Within DFT-PBEsol, In$_{3}$GaPSb$_{3}$ [Cm] is found to have a ρ of 5.497 g/cc, an average nearest-neighbour interatomic distance of 2.635 Å, an a of 14.70 Å, a lattice constant b of 4.410 Å, a unit-cell edge length c of 7.674 Å and a lattice angle β of the conventional cell of 100.1 deg.
Within DFT-PBE, Cs2CoS2 [Ibam] is found to have a ρ of 3.975 g/cc, an average nearest-neighbour interatomic distance of 2.794 Å, an a of 7.381 Å, a lattice constant b of 13.93 Å, a unit-cell edge length c of 6.318 Å and a mean nearest-neighbour (NN) distance of cobalt for a coordination number of 4 of 2.331 Å.
NaBiZrTiO6 [Cm] was studied in DFT-PBE, where its ρ equals 4.675 g/cc, its average nearest-neighbour interatomic distance equals 1.983 Å, its a equals 11.08 Å, its lattice constant b equals 5.632 Å, its unit-cell edge length c equals 5.773 Å and its lattice angle β of the conventional cell equals 112.9 deg.
Within DFT-PBEsol, SnSi$_{5}$Ge$_{5}$C [Pm] is found to have a ρ of 4.346 g/cc, an average nearest-neighbour interatomic distance of 2.259 Å, an a of 6.659 Å, a lattice constant b of 3.822 Å, a unit-cell edge length c of 9.525 Å and a lattice angle β of the conventional cell of 90.20 deg.
Within DFT-r2SCAN, CsSbF6 [R-3] is found to have a ρ of 4.306 g/cc, an average nearest-neighbour interatomic distance of 2.047 Å and a shortest interatomic distance d$_{min}$ of 1.898 Å.
Within DFT-PBE, SnPb3S4 [Pm-3m] is found to have a ρ of 6.763 g/cc, an average nearest-neighbour interatomic distance of 2.987 Å, an a of 5.974 Å, a mean nearest-neighbour (NN) distance of lead for a coordination number of 6 of 2.987 Å and a mean nearest-neighbour (NN) distance of tin for a coordination number of 6 of 2.987 Å.
Within DFT-r2SCAN, hafnium titanium tantalum silicide (HfTiTa$_{2}$Si$_{8}$) [Cm] is found to have a ρ of 7.487 g/cc, an average nearest-neighbour interatomic distance of 2.509 Å, an a of 14.09 Å, a lattice constant b of 3.566 Å, a unit-cell edge length c of 7.179 Å and a lattice angle β of the conventional cell of 90.03 deg.
In2AlGaN4 [Pm] was studied in DFT (LDA), where its ρ equals 6.241 g/cc, its average nearest-neighbour interatomic distance equals 1.951 Å, its a equals 5.315 Å, its lattice constant b equals 3.293 Å, its unit-cell edge length c equals 5.813 Å and its lattice angle β of the conventional cell equals 90.23 deg.
Within DFT-PBE, MgZn3O4 [Pm-3m] is found to have a ρ of 5.866 g/cc, an average nearest-neighbour interatomic distance of 2.159 Å, an a of 4.318 Å, a mean nearest-neighbour (NN) distance of zinc for a coordination number of 6 of 2.159 Å and a mean nearest-neighbour (NN) distance of magnesium for a coordination number of 6 of 2.159 Å.
Within DFT-PBE, NaAgTaSbO$_{6}$ [R3] is found to have a ρ of 7.205 g/cc, an average nearest-neighbour interatomic distance of 2.081 Å, a mean nearest-neighbour (NN) distance of silver for a coordination number of 3 of 2.413 Å and a mean nearest-neighbour (NN) distance of sodium for a coordination number of 3 of 2.400 Å.
Within DFT-PBEsol, Ga3AlIn2N6 [P31m] is found to have a ρ of 6.101 g/cc, an average nearest-neighbour interatomic distance of 1.950 Å, an a of 5.692 Å, a unit-cell edge length c of 5.333 Å, a mean nearest-neighbour (NN) distance of aluminum for a coordination number of 4 of 1.877 Å and a mean nearest-neighbour (NN) distance of indium for a coordination number of 4 of 2.127 Å.
Within DFT-PBE, CdZnTeSe [Pmm2] is found to have a ρ of 5.393 g/cc, an average nearest-neighbour interatomic distance of 2.612 Å, a mean nearest-neighbour (NN) distance of tellurium for a coordination number of 4 of 2.744 Å and a mean nearest-neighbour (NN) distance of selenium for a coordination number of 4 of 2.620 Å.
Nb2Se8I [I422] was studied in DFT-PBEsol, where its ρ equals 5.529 g/cc, its average nearest-neighbour interatomic distance equals 2.517 Å, its a equals 9.432 Å, its unit-cell edge length c equals 12.76 Å and its mean nearest-neighbour (NN) distance of niobium for a coordination number of 8 equals 2.648 Å. Measurements on it find a = 9.515, c = 12.8 Å ((TaSe4)2I type, single crystal, X-ray diffraction).
Within PBE+D3(BJ), Cd$_{2}$Bi$_{2}$O$_{4}$BrCl [Pm] is found to have a ρ of 6.930 g/cc, an average nearest-neighbour interatomic distance of 2.275 Å, an a of 6.258 Å, a lattice constant b of 4.200 Å, a unit-cell edge length c of 7.618 Å and a lattice angle β of the conventional cell of 100.3 deg.
Within DFT-PBEsol, yttrium tantalum niobium oxide (Y$_{2}$TaNbO$_{8}$) [P1] is found to have a ρ of 6.838 g/cc, an average nearest-neighbour interatomic distance of 2.029 Å, an a of 5.144 Å, a lattice constant b of 5.179 Å, a unit-cell edge length c of 5.333 Å and a mean nearest-neighbour (NN) distance of niobium for a coordination number of 7 of 2.061 Å.
vanadium iron bismuth antimonide (V$_{2}$Fe$_{2}$BiSb) [P-4m2] was studied in DFT-r2SCAN, where its ρ equals 9.166 g/cc, its average nearest-neighbour interatomic distance equals 2.513 Å, its mean nearest-neighbour (NN) distance of antimony for a coordination number of 4 equals 2.498 Å and its mean nearest-neighbour (NN) distance of bismuth for a coordination number of 4 equals 2.543 Å.
Within DFT-PBEsol, AlIn$_{3}$P$_{2}$As$_{2}$ [Pm] is found to have a ρ of 4.782 g/cc, an average nearest-neighbour interatomic distance of 2.487 Å, an a of 5.859 Å, a lattice constant b of 4.148 Å, a unit-cell edge length c of 8.331 Å and a lattice angle β of the conventional cell of 90.10 deg.
Within DFT-PBEsol, B8AsP3Sb4 [I-4m2] is found to have a ρ of 5.216 g/cc, an average nearest-neighbour interatomic distance of 2.065 Å, an a of 6.913 Å, a unit-cell edge length c of 9.878 Å, a mean nearest-neighbour (NN) distance of arsenic for a coordination number of 4 of 2.096 Å and a mean nearest-neighbour (NN) distance of phosphorus for a coordination number of 4 of 2.020 Å.
Within DFT-r2SCAN, Al2GaSb3 [Cc] is found to have a ρ of 4.615 g/cc, an average nearest-neighbour interatomic distance of 2.662 Å, an a of 13.04 Å, a lattice constant b of 7.529 Å, a unit-cell edge length c of 8.383 Å and a lattice angle β of the conventional cell of 121.2 deg.
La3YO4I4 [I4mm] was studied in PBE+D3(BJ), where its ρ equals 5.913 g/cc, its average nearest-neighbour interatomic distance equals 2.675 Å, its a equals 5.776 Å, its unit-cell edge length c equals 18.13 Å, its mean nearest-neighbour (NN) distance of lanthanum for a coordination number of 4 equals 2.386 Å and its mean nearest-neighbour (NN) distance of yttrium for a coordination number of 4 equals 2.251 Å.
Mg$_{2}$Zn$_{3}$CdSSe$_{5}$ [P3m1] was studied in DFT-PBE, where its ρ equals 4.329 g/cc, its average nearest-neighbour interatomic distance equals 2.516 Å, its a equals 4.123 Å, its unit-cell edge length c equals 20.43 Å, its mean nearest-neighbour (NN) distance of zinc for a coordination number of 4 equals 2.495 Å and its mean nearest-neighbour (NN) distance of cadmium for a coordination number of 4 equals 2.609 Å.
Na3LiO2 [Pn-3m] was studied in DFT-PBEsol, where its ρ equals 2.328 g/cc, its average nearest-neighbour interatomic distance equals 2.321 Å, its a equals 5.359 Å, its mean nearest-neighbour (NN) distance of sodium for a coordination number of 4 equals 2.321 Å and its mean nearest-neighbour (NN) distance of lithium for a coordination number of 4 equals 2.321 Å.
Within DFT-PBEsol, Ga$_{2}$AlBP$_{4}$ [Pm] is found to have a ρ of 3.509 g/cc, an average nearest-neighbour interatomic distance of 2.169 Å, an a of 6.090 Å, a lattice constant b of 3.648 Å, a unit-cell edge length c of 6.415 Å and a lattice angle β of the conventional cell of 90.03 deg.
Within DFT-PBEsol, Eu4Cl5F3 [P-43m] is found to have a ρ of 5.119 g/cc, an average nearest-neighbour interatomic distance of 2.784 Å, an a of 6.489 Å, a mean nearest-neighbour (NN) distance of fluorine for a coordination number of 4 of 2.784 Å and a mean nearest-neighbour (NN) distance of chlorine for a coordination number of 4 of 2.826 Å.
Within DFT-r2SCAN, Mg$_{2}$CdZnTe$_{2}$O$_{2}$ [Pm] is found to have a ρ of 5.344 g/cc, an average nearest-neighbour interatomic distance of 2.203 Å, an a of 6.239 Å, a lattice constant b of 3.952 Å, a unit-cell edge length c of 6.472 Å and a lattice angle β of the conventional cell of 90.30 deg.
BaCaAl2Ga6 [C222] was studied in DFT-PBE, where its ρ equals 4.886 g/cc, its average nearest-neighbour interatomic distance equals 2.778 Å, its a equals 6.314 Å, its lattice constant b equals 11.04 Å, its unit-cell edge length c equals 6.336 Å and its mean nearest-neighbour (NN) distance of aluminum for a coordination number of 4 equals 2.678 Å.
Fe3NiSi2 [Amm2] was studied in DFT-PBEsol, where its ρ equals 7.367 g/cc, its average nearest-neighbour interatomic distance equals 2.352 Å, its a equals 3.886 Å, its lattice constant b equals 3.886 Å, its unit-cell edge length c equals 8.430 Å and its mean nearest-neighbour (NN) distance of iron for a coordination number of 14 equals 2.563 Å.
Al4P3Sb [Cm] was studied in DFT-r2SCAN, where its ρ equals 2.973 g/cc, its average nearest-neighbour interatomic distance equals 2.400 Å and its mean nearest-neighbour (NN) distance of antimony for a coordination number of 4 equals 2.581 Å.
Within DFT (LDA), Ba$_{2}$ZrSi$_{2}$O$_{8}$ [P4bm] is found to have a ρ of 4.789 g/cc, an average nearest-neighbour interatomic distance of 1.816 Å, an a of 8.708 Å, a unit-cell edge length c of 5.031 Å and a mean nearest-neighbour (NN) distance of zirconium for a coordination number of 5 of 2.011 Å.
tungsten oxide (WO$_{2}$) [P2$_{1}$/c] was studied in DFT-PBEsol, where its ρ equals 12.04 g/cc, its average nearest-neighbour interatomic distance equals 2.028 Å, its a equals 4.796 Å, its lattice constant b equals 4.510 Å, its unit-cell edge length c equals 5.717 Å and its lattice angle β of the conventional cell equals 105.6 deg. In the lab, it shows a density of 10.82 g/cm³ (MoO2 type, monoclinic, X-ray) and a = 5.557, b = 4.899 Å (single crystal, 104 K, synchrotron single-crystal X-ray diffraction, on the paper's own axes).
ordered Zn$_{0.75}$Cd$_{0.25}$S [P-43m] was studied in DFT-PBE, where its ρ equals 4.205 g/cc, its average nearest-neighbour interatomic distance equals 2.393 Å, its a equals 5.566 Å, its mean nearest-neighbour (NN) distance of zinc for a coordination number of 4 equals 2.373 Å and its mean nearest-neighbour (NN) distance of cadmium for a coordination number of 4 equals 2.530 Å.
Within DFT-PBEsol, L10 CuNi is found to have a ρ of 9.424 g/cc, an average nearest-neighbour interatomic distance of 2.468 Å, a mean nearest-neighbour (NN) distance of copper for a coordination number of 12 of 2.479 Å and a mean nearest-neighbour (NN) distance of nickel for a coordination number of 12 of 2.479 Å.